Simulation summary

Crystal	Symmetry	Case	Functional	Remark	Volume per atom [Å³/atom]	expt.
cubic BAs	F-43m	-	DFT (PBE)	-	14.0	volume = 13.63 Å³/atom (diffraction)
rhombohedral GeSi₇	R3m	(0001)-plane biaxial strain: -1%	GFN1-xTB (tight binding)	-	21.9	-
TiSiC2	R3m	-1% uniaxial strain along [0001]	DFT (PBE)	-	11.8	-
cubic gallium aluminum carbide GaAlC	F-43m	-	DFT (PBEsol)	-	13.5	-
MoVC	P3m1	-	PET-OMat-S (machine-learned potential)	-	11.8	-
full-Heusler TaFe2Al	Fm-3m	-	WC	-	12.6	-
orthorhombic indium gallium aluminum phosphide InGaAlP₃	Imm2	-	DFT (PBEsol)	-	21.9	-
cubic Pt-Fe compound PtFe	Pm-3m	-	MACE-MPA-0 (machine-learned potential)	not the ground state	14.5	PtFe (P4/mmm): volume = 13.70 Å³/atom (diffraction)
spinel Rh₂CoO₄	-	external pressure of 2 GPa	DFT (PBE)	-	11.1	-
orthorhombic SiGe	Pmma	(100)-plane biaxial strain: -1%	GFN1-xTB (tight binding)	-	22.8	-
Al3B2As3Sb2	R3m	at 4 GPa	PET-OMAD-S (machine-learned potential)	-	20.0	-
CoNi5O6	P-3m1	+2.4% biaxial strain in the (0001) plane	rigid-ion Morse (force field)	-	9.5	-
cubic BaZrO3	Pm-3m	started as P4mm	rigid-ion Morse (force field)	-	14.8	volume = 14.73 Å³/atom (diffraction)
hexagonal vanadium nitride VN	P6₃mc	-	DFT (PBE)	-	10.8	VN (Fm-3m): volume = 8.82 Å³/atom (293 K, diffraction)
trigonal ZnHgSTe	P3m1	-	SevenNet-0 (machine-learned potential)	-	28.2	-
orthorhombic gold aluminum fluoride AuAlF₄	Cmmm	-	SevenNet-0+D3(BJ) (machine-learned potential)	-	14.3	-
MgZnO2	Pmm2	-	PET-MAD-S 1.6 (machine-learned potential)	-	11.8	-
orthorhombic hafnium titanium molybdenum silicide Hf₂TiMoSi₄	Pmmm	external pressure of 8 GPa	DFT (r2SCAN)	-	15.0	-
Ru3NiGeSi3	Pm	-	DFT (PBEsol)	-	13.3	-
tetragonal potassium lanthanum titanium oxide KLaTi₂O₆	P4/mmm	-	DFT-LDA	-	11.5	-
monoclinic PdPt₇GeSi₇	Pm	-	DFT (PBEsol)	-	15.0	-
tetragonal Mn-Fe-Ni compound MnFe₂Ni₉	P4/mmm	(001)-plane biaxial strain: +0.5%	DFT (PBEsol)	-	10.7	-
B2 AlRu	-	+0.8% uniaxial deformation along [001]	DFT (PBE)	-	13.7	unstrained AlRu (Pm-3m): volume = 13.39 Å³/atom (diffraction)
orthorhombic magnesium zinc oxide MgZn₂O₃	Imm2	-	DFT-LDA	-	11.4	-